We ran PET-OMat-S (machine-learned potential) on ZnHgCdSe3 [C222] and found that its formation energy is -0.49 eV atom⁻¹.
Measurements on unstrained TiO2 (I41/amd) find a volume of 11.36 Å³/atom (diffraction). When anatase titanium(IV) oxide (+1% strain applied along the [001] axis) is calculated with GFN1-xTB (tight binding), the average volume per atom is 10.2 Å3/atom.
When In2GeSiO7 [Cm] is calculated with SevenNet-l3i5+D3(BJ) (machine-learned potential) (remark: without LO-TO splitting), the highest-frequency Γ mode without LO–TO splitting is 1043 cm⁻¹.
We ran DFT (LDA) on CuCo [Pm-3m] (pressurized to 10 GPa) and found that its net magnetic moment μ is 0.70 μ_B/atom.